DFT results

At the PW91 level, CdMg<sub>3</sub>SeTe<sub>3</sub> (space group P4/mmm) shows a V/N of 26.3 Å3/atom. At the DFT-r2SCAN level, wurtzite aluminum monophosphide (space group P6<sub>3</sub>mc) shows a V/N of 20.6 Å3/atom. At the DFT-PBEsol level, Na2PtC2 (space group P-3m1) shows a V/N of 18.2 Å3/atom. At the Stillinger-Weber (force field) level, 4H-zinc(II) sulfide (space group P6<sub>3</sub>mc) (under biaxial strain of +1.5% in the (0001) plane) shows a V/N of 20.0 Å3/atom. Experimentally, unstrained ZnS (4-layer polytype, P63mc) has a volume of 19.81 Å³/atom (diffraction). At the DFT (LDA) level, PbHgSe<sub>2</sub> (space group P-4m2) shows a V/N of 33.1 Å3/atom. According to PW91, Ba<sub>2</sub>AgInO<sub>4</sub> (space group P4/mmm) has a V/N of 19.1 Å3/atom. At the PW91 level, bcc Fe (space group Im-3m) shows a V/N of 11.5 Å3/atom. When Fe (Im-3m) is measured, the volume is 11.78 Å³/atom (298 K, diffraction). At the DFT-PBEsol level, fcc Ca (space group Fm-3m) shows a V/N of 40.6 Å3/atom. Experimentally, it has a volume of 43.63 Å³/atom (299 K, diffraction). According to DFT-PBE, Ba<sub>2</sub>SnPbO<sub>6</sub> (space group P4/mmm) has a V/N of 15.5 Å3/atom. According to WC, FeAg (space group P4/mmm) has a V/N of 14.3 Å3/atom. According to PET-MAD-S 1.6 (machine-learned potential), CuAu-type InGaAs<sub>2</sub> (6 GPa) has a V/N of 23.5 Å3/atom. According to MACE-MPA-0 (machine-learned potential), Ni<sub>3</sub>Sn<sub>2</sub>Bi<sub>2</sub> (space group Cm) (3 GPa) has a V/N of 19.2 Å3/atom.